TaAl in R-3m, neutral Ta vacancy, 32-atom cell | revPBE | density of states within about 0.4 eV of the Fermi energy 0.686 states/eV per atom
EuAl3Ga in I4mm | PET-OMat-S (machine-learned potential) | shear modulus (VRH average) 32.52 GPa | VRH-averaged elastic modulus E 82.90 GPa | maximum zone-centre phonon frequency ω<sub>max</sub> of the modelled cell 352.5 cm-1 | energy of mixing ΔE<sub>mix</sub> (reference states: EuGa<sub>4</sub> and EuAl<sub>4</sub>, both in space group I4/mmm) -33.20 meV/atom
LiH<sub>2</sub>N in C2, #5, carbon-for-nitrogen substitution, 1/8 substitution | DFT-r2SCAN | total spin moment per cell 1 μ_B | largest on-site spin moment 0.417 μ_B
titanium monosilicide (TiSi) in Cmmm, #65, neutral silicon vacancy defect, 32-atom simulation cell, Ti-rich chemical potentials | DFT-PBE | defect formation energy 0.93 eV
TaMoS<sub>2</sub>Se<sub>2</sub> in Pm, #6, two-dimensional (2D) nanosheet, 2-layer slab | PBE+D3(BJ) | density of states within about 0.2 eV of the Fermi energy 0.591 states/eV per atom
rocksalt scandium mononitride in Fm-3m, #225, (001) slab, thickness t = 13.5 Å | DFT-PBE | ionization energy 3.58 eV
PtNiCuAl<sub>3</sub> in R3m, #160, lead-for-platinum substitution, doped with 25% lead | rSCAN | density of states within about 0.4 eV of the Fermi energy 0.450 states/eV per atom
SnSi<sub>2</sub> in P3m1, #156, (11-20) slab, 8.3-Å-thick slab passivated with hydrogen | MACE-MPA-0 (machine-learned potential) | E<sub>surf</sub> with the bulk solid and H<sub>2</sub> molecules as reference states 0.108 J m⁻²
cubic diamond (carbon) | DFT (LDA) | shear modulus (VRH average) 550.5 GPa | VRH-averaged elastic modulus E 1183 GPa | elastic stiffness coefficient c<sub>11</sub> 1109 GPa | elastic stiffness coefficient c<sub>12</sub> 140.7 GPa | elastic stiffness coefficient c<sub>44</sub> 599.9 GPa | Poisson's ratio from the Hill-averaged bulk and shear moduli 0.074 [measured: shear modulus = 532.23 GPa (cubic, 298 K, quasi-isotropic), Young's modulus = 1000 GPa (diamond, 298 K), C11 = 1076.4 GPa (cubic, 298 K), C12 = 125 GPa (cubic, single crystal), C44 = 575.2 GPa (diamond, single crystal, GHz-ultrasonic interferometry), Poisson's ratio = 0.068 (diamond, from Voigt-averaged single-crystal constants)]
Ge5SiAsP5, neutral As-on-P antisite (site 3 of 5) in a sheet, 36-atom cell, from the pure elements | DFT (LDA) (remark: doubtful: it includes the strain energy of another functional's geometry) | defect formation energy -0.03 eV
Na2ClF in P4/mmm, (110) surface, 13.3 Å film | DFT-HSE06 | theoretical band gap E<sub>g</sub> 6.67 eV
MgCd<sub>2</sub>ZnO<sub>4</sub> in P3m1, #156, lithium-for-magnesium substitution, 1/4 substitution | PET-OMat-S (machine-learned potential) | energy of substitution 2.85 eV
α-elemental tin in Fd-3m, #227, (111) slab, 11.5-Å-thick slab passivated with hydrogen | DFT-PBE (remark: doubtful) | density of states within about 0.2 eV of the Fermi energy 0.028 states/eV per atom
platinum (Pt), film with its surfaces parallel to the (111) planes, thickness ~9 Å, Ir replacing the outermost Pt atoms | WC | density of states within about 0.2 eV of the Fermi energy 1.969 states/eV per atom
CrGeTe2 in Pnnm, (001) surface, 4.1 Å film | DFT-PBE | surface energy γ 0.20 J m⁻²
monoclinic caustic soda in P2<sub>1</sub>/m, #11, neutral fluorine interstitial, vs. pure elements, 24 atoms/cell | SevenNet-0 (machine-learned potential) | defect formation energy -2.11 eV